Simulation summary

formula & space group & method & mean atomic volume [Å³ per atom] & experiment \\
\hline
InN & P$\bar{6}$m2 & rev-vdW-DF2 & 13.7 & InN (P63mc): volume = 15.39 Å³/atom (diffraction) \\